Computed values

Q: What does DFT-PBEsol give for Mg2Ti2CO3 (space group R-3m)?
A: The volume is 9.6 A^3/atom.

Task: estimate the DFT-r2SCAN result for Na2SO4 (space group I-4).
Answer: volume 14.2 A^3/atom
As measured, Na2SO4 (Cmcm) has a volume of 12.57 Å³/atom (diffraction).

Task: estimate the optB86b-vdW result for TaNbSe2Br2 (space group Pmn2_1).
Answer: volume 22.2 A^3/atom

Q: What does DFT-r2SCAN give for CsLiZrS3 (space group Cmcm)?
A: The volume is 24.7 A^3/atom.

Task: estimate the r²SCAN+rVV10 result for 1T-SnSe2.
Answer: volume 26.3 A^3/atom
In the lab, SnSe2 (P-3m1) shows a volume of 25.64 Å³/atom (diffraction).

Task: estimate the DFT-PBEsol result for KNi2In9 (space group P6/mmm).
Answer: volume 23.5 A^3/atom
As measured, it has a volume of 23.64 Å³/atom (293 K, diffraction).

Task: estimate the DFT-r2SCAN result for BaZn3S4 (space group I-4m2).
Answer: volume 21.6 A^3/atom

Q: What does DFT-PBE give for RhTl2 (space group I4/mcm)?
A: The volume is 22.3 A^3/atom.

Task: estimate the DFT-r2SCAN result for V6RhGa (space group Pm-3).
Answer: volume 13.4 A^3/atom

Q: What does DFT-r2SCAN give for KBa4Zn2Al3Bi (space group P3m1)?
A: The volume is 32.3 A^3/atom.

Q: What does DFT-r2SCAN give for BaCeF6 (space group R-3)?
A: The volume is 15.3 A^3/atom.

Q: What does DFT-r2SCAN give for Sr3Nb6Si4O26 (space group P31m)?
A: The volume is 13.6 A^3/atom.